Formula	Space group	System	Method	Remark	Volume per atom [Å³ per atom]	experimental value
SnHf3O8	Immm, #71	-	DFT (r2SCAN)	-	12	-
Sc3CoIn2	P4/mmm, #123	biaxial ε∥ = -1.2%, (110) plane	PET-OMat-S (machine-learned potential)	-	20	-
WSeTe	Cm, #8	-	optPBE-vdW	-	24	-
In2Ga2AsSbP2	Pm, #6	under an applied pressure of 1 GPa	r2SCAN+SOC	-	25	-
AuSn	I4/mmm, #139	-	DFT-PBEsol	-	22	AuSn (P63/mmc): volume = 22.35 Å³/atom (diffraction)
ordered Sc0.75Al0.25N	Pm-3m, #221	under an applied pressure of 15 GPa	MACE-MPA-0 (machine-learned potential)	-	10	-
SnSeS4	P2/m, #10	-	BEEF-vdW	-	25	-
WC-type MoN	-	-	MS0	-	10	MoN (P63mc): volume = 10.01 Å³/atom (diffraction)
Mn2FePb	P4/mmm, #123	-	hybrid DFT (HSE06)	doubtful	18	-
Sr4AsBiO	I4mm	-	optPBE-vdW	-	30	-
Ca3Al2Te6	R3, #146	-	PBEsol+D3	-	35	-
AgGa3As2Se2	P-4m2	+2.4% biaxial strain in the (110) plane	hybrid DFT (HSE06)	-	25	-
VRuIrGa	F-43m, #216	under an applied pressure of 4.5 GPa	hybrid DFT (HSE06)	-	13	-
Sn2Ge2STe2Se	Pm, #6	-	r2SCAN+rVV10	-	28	-
V2MoFe	Fm-3m, #225	-	hybrid DFT (HSE06)	-	13	-
2H-TaS2	P63/mmc, #194	uniaxial [11-20] strain of +1.5%	DFT (LDA)	-	18	unstrained TaS2 (P63/mmc): volume = 19.18 Å³/atom (diffraction)